{"compound": "monoclinic HgPSe3", "space_group": "C2/c", "experiment": "volume 25.06 Å³/atom (diffraction)", "method": "PBE+D3(BJ)", "volume [Å^3/atom]": 24.9}
{"compound": "cubic Cs2NaAlH6", "space_group": "Fm-3m", "method": "PET-OMat-S (machine-learned potential)", "volume [Å^3/atom]": 16.1}
{"compound": "cubic Si5C3", "space_group": "P-43m", "method": "DFT-LDA", "volume [Å^3/atom]": 12.1}
{"compound": "orthorhombic TaNbO5", "space_group": "Pmc21", "method": "GGA-PBEsol", "volume [Å^3/atom]": 17.3}